We ran hybrid DFT (HSE06) on S substituting for Se (SSe) in CdMg2Se4Zn [No. 121] (1 in every 16 substituted) and found that its calculated widest gap near the Fermi level is 2.701 eV and its calculated gap between filled and empty levels is 2.701 eV. We ran r²SCANh on S substituting for Te in TlSe-type InGaTe2 [I4/mcm] (6.25% S) and found that its calculated widest gap near the Fermi level is 0.420 eV and its calculated gap between filled and empty levels is 0.420 eV. When a neutral Sb monovacancy (VSb) (4-fold site) in Mg4RbSb3 [No. 123] (32-atom host supercell) is calculated with DFT-PBEsol (remark: doubtful), the calculated widest gap near the Fermi level is 0.594 eV. We ran hybrid DFT (HSE06) on Ru substituting for In (RuIn) in wurtzite AsIn [No. 186] (5.56% Ru doping) and found that its calculated widest gap near the Fermi level is 0.742 eV and its calculated gap between filled and empty levels is 0.000 eV. In the lab, AsIn (wurtzite, P63mc) shows a band gap of 0.48 eV (nanostructure, 10 K, polarized photocurrent spectroscopy).